compound & symmetry & system & functional & remark & result & experiment \\
\hline
LiFeAs & P4/nmm & - & r2SCAN+DMFT at 600 K with no U on the anions and a fixed double counting, paramagnetic, from the conductivity under 0.5 eV & - & ħω_p (DMFT, σ(ω) integrated from 0 to 0.5 eV) 2.51 eV & - \\
wurtz-stannite Ag2CdGeS4 & - & - & DFT-r2SCAN & - & shear modulus 16 GPa; modulus of elasticity 43 GPa & - \\
Y2SiTe & R-3m & temperature: 300 & Boltzmann equation in the hybrid HSE06 & - & avg. phonon linewidth/frequency (300 K, BTE, HSE06) 0.52 %; off-diagonal fraction κOD/κL at 300 K from phonon Boltzmann transport at the HSE06 level 0.48 % & - \\
Ca5(BO3)3F & Cm & - & DFT-HSE06 & - & computed bandgap 6.11 eV & - \\
SrI4 & P-1 & - & DFT-HSE06 & - & computed bandgap 2.45 eV & - \\
rammelsbergite (NiAs2) & - & - & Meep, on r2SCAN & - & photomask dense-line image contrast 93.6 %; two-pitch best-focus delta of the mask 10.1 nm & - \\
orthorhombic FeGaO3 & Pna2_1 & - & Boltzmann equation in r2SCAN+U & without scattering by spins & κL,max/κL,min at 300 K from the r²SCAN+U phonon BTE 1.32; smallest principal value of the lattice thermal conductivity tensor at 300 K from the Boltzmann transport equation with r²SCAN+U 4.70 W/m-K; average lattice thermal conductivity at 300 K (r2SCAN+U) 5.24 W/m-K & - \\
ordered ZnSe0.25S0.75 & R3m & - & DFT-HSE06 & - & HSE06 BTE lattice thermal conductivity κL in the best-conducting direction at 300 K 18.85 W/m-K & - \\
Zn3Cr3O8 & R-3m & - & DFT-r2SCAN & - & average volume per atom 10.4 Å³/atom & - \\
LaMo2O6 & P2_1 & - & r2SCAN+U, with HSE06's ε∞ & - & maximum zone-center phonon frequency with LO-TO splitting 756 cm-1; highest principal index of refraction 2.41 & - \\
LaCuOTe & P4/nmm & temperature: 300 & Boltzmann equation in the hybrid HSE06 & - & mean phonon thermal conductivity at 300 K from Boltzmann transport with the HSE06 hybrid functional 1.50 W/m-K; avg. phonon linewidth/frequency (300 K, BTE, HSE06) 6.45 %; off-diagonal fraction κOD/κL at 300 K from phonon Boltzmann transport at the HSE06 level 8.80 % & - \\
Fe8Ga2Ge & C2/m & - & r2SCAN+DMFT at 600 K with a fixed double counting & - & sensitivity of the electrical resistivity to a factor-of-ten decrease in the assumed scattering rate 2 %; thermoelectric power factor S²σ of the paramagnetic phase at 600 K from DMFT 0.1 μW/(cm K²); paramagnetic DMFT electronic thermal conductivity at 600 K 9.9 W/m-K & - \\
SrCoF5 & P2_1/c & - & DFT-r2SCAN & - & shear modulus 28 GPa; modulus of elasticity 73 GPa & - \\
BaCu2SnSe4 & Ama2 & - & r2SCAN+rVV10 & - & formation enthalpy -0.87 eV/atom & - \\
Tl2AlF5 & P4/mmm & gap: HSE06, wavelength: 589, thickness: 500 & an independent-particle absorption spectrum with spin-orbit coupling (r2SCAN, with HSE06's shift) & - & computed energy of the absorption threshold above the fundamental gap, including spin–orbit interaction 0.08 eV; index of refraction at λ = 589 nm with spin–orbit interaction 1.74; birefringence Δn at 589 nm including spin-orbit coupling 0.053 & - \\
CaBi4O9 & P2/c & - & derived from AMSET without the carriers' screening of phonons (r2SCAN's bands fitted to HSE06's, with spin-orbit coupling), and from the phonons' Boltzmann equation (r2SCAN) & - & peak p-type ZT at 600 K with the lattice thermal conductivity scaled from 300 K 0.114 & - \\
InSbO4 & P2_1/c & - & DFT-r2SCAN & - & formation enthalpy -1.72 eV/atom & - \\
Ca2(CN2)F2 & P-3m1 & - & HSE06+D3 & - & average volume per atom 14.0 Å³/atom & - \\
Nb6MoRu & R-3m & - & r2SCAN+rVV10 & - & formation enthalpy -0.15 eV/atom & - \\
Ba2V3O9 & P21 & - & r2SCAN+U & without scattering by spins & r2SCAN+U phonon thermal conductivity in the a direction at 300 K from Boltzmann transport theory 0.71 W/m-K; b-axis κL at 300 K from the phonon BTE with r2SCAN+U 1.09 W/m-K; phonon thermal conductivity in the c direction at 300 K from the BTE with r2SCAN+U force constants 0.87 W/m-K; maximum directional κL at 300 K from the r2SCAN+U phonon Boltzmann transport equation 1.09 W/m-K; κl,avg (300 K, isotopically pure, BTE, r²SCAN+U) 0.88 W/m-K & - \\
AgIn2PSe2 & I-4m2 & - & G0W0@r2SCAN & - & Nv*K* (electrons, G_0W_0) 0.9; smallest principal electron effective mass (G₀W₀) 0.08 m_e; electron effective mass m* from one-shot GW along the axis of largest mass 0.10 m_e; assured Fermi surface complexity factor for electrons from G0W0 0.9; assured electron DOS mass mde from one-shot GW 0.08 m_e & - \\
CaRhAs2 & Pnma & - & DFT-r2SCAN & - & magnetic moment 0.00 Bohr magnetons per atom & - \\
antifluorite Li2Te & - & - & r2SCAN+rVV10 & - & average volume per atom 22.7 Å³/atom & volume 22.93 Å³/atom (diffraction) \\
Nd4NiMn3O12 & P-1 & - & r2SCAN+U & - & bulk modulus B0 169 GPa & - \\